Calculated properties

1. trigonal ordered In0.5Al0.5As (space group P3m1): r²SCAN lattice constant a 4.151 Å, lattice constant c 6.848 Å, density 4.739 g/cm³, mean distance to the nearest neighbour 2.504 Å
2. hexagonal Sn3Ti3CoSeS (space group P-6): PBEsol+DMFT largest lasting moment of a d shell in the paramagnet 0.238 μB, largest instantaneous moment of a d shell 1.661 μB, mass enhancement of the quasiparticles 1.249
3. tetragonal Mo2Re2FeCoGa2 (space group P-4m2): GGA-PBEsol formation energy 0.0 eV per atom
4. triclinic C3S8 (space group P-1), at a pressure of 1 GPa: HISS calculated smallest direct gap 2.919 eV
5. monoclinic C (space group C2/m): PBEsol+D3 calculated band gap 3.8 eV; vs experiment: C (phase not stated): band gap 5.33 eV (insulating carbon (diamond))
6. tetragonal MgCdZn2S4 (space group I-42m), +0.75% (001) biaxial strain: HSE lattice constant a 5.617 Å, lattice constant c 11.18 Å, density 3.727 g/cm³, mean distance to the nearest neighbour 2.401 Å, shortest distance from S to its first shell of neighbours 2.373 Å, longest distance from S to its first shell of neighbours 2.535 Å
7. triclinic C8H6BrN3O2 (space group P-1), -1.2% (001) biaxial strain: r2SCAN+rVV10 volume 10 Å³ per atom; vs experiment: unstrained C8H6BrN3O2 (P-1): volume 11.27 Å³/atom (298 K, diffraction)
8. tetragonal PtPd3Ni4 (space group I4/mmm), -1.5% (001) biaxial strain: GGA-PBEsol lattice constant a 3.714 Å, lattice constant c 14.52 Å, density 12.42 g/cm³, mean distance to the nearest neighbour 2.595 Å, shortest distance from Pd to its first shell of neighbours 2.594 Å, longest distance from Pd to its first shell of neighbours 2.626 Å
9. CrVO4-type InVO4, at a pressure of 10 GPa: PET-MAD-S 1.6+D3(BJ) (machine-learned potential) volume 12 Å³ per atom; vs experiment: InVO4 (Cmcm) at ambient pressure: volume 13.53 Å³/atom (diffraction)
10. monoclinic ordered TlBr0.8I0.2 (space group C2/m): PET-OMAD-S (machine-learned potential) formation energy -0.8 eV per atom
11. rhombohedral WS2, uniaxially strained by +0.5% along [1-100]: SG4 calculated band gap 1.1 eV; vs experiment: unstrained WS2 (3R, R3m): optical gap 2.07 eV
12. cubic Cr2Os (space group Fd-3m): HSE (remark: doubtful: it includes the strain energy of another functional's geometry) formation energy 0.8 eV per atom